lisiguangite (BiCuPtS3): theory against experiment

Volume: calculated: HSE06 20.55 Å³/atom; r²SCAN 20.22 Å³/atom; PBEsol 19.59 Å³/atom; r2SCAN+rVV10 19.84 Å³/atom; PET-OMat-S (machine-learned potential) 20.68 Å³/atom | experiment: 20.32 Å³/atom (diffraction)